At the HSE06@PBE level, GaInN₂(010) (Pmc2₁) (11.8 Å film) shows a calculated band gap of 1.29 eV. In the lab, In0.5Ga0.5N (alloy, wurtzite, P63mc) shows a band gap of 1.75 eV (film, 295 K, optical absorption).
At the PBEsol level, Ti₂ZrHfO₈ (I-4) shows a mass per unit volume of 6.485 g/cm3, an average nearest-neighbor distance of 1.894 Å, a cell parameter a of 4.937 Å, a lattice parameter c of 10.37 Å, an average bond length from Zr to its 4 closest atoms of 2.139 Å and an average bond length from Ti to its 4 closest atoms of 1.847 Å.
At the r²SCAN level, the (100) surface of YRh2Ge2 (I4/mmm) (4.1 Å film) shows an average nearest-neighbor distance of 2.467 Å, a slab thickness between the outermost nuclei of 2.768 Å and a shortest interatomic distance of 2.385 Å.
According to PBE, the (100) surface of IrCo4 (C2/m) (7.3 Å film) has a magnetic moment of 1.44 Bohr magnetons per atom.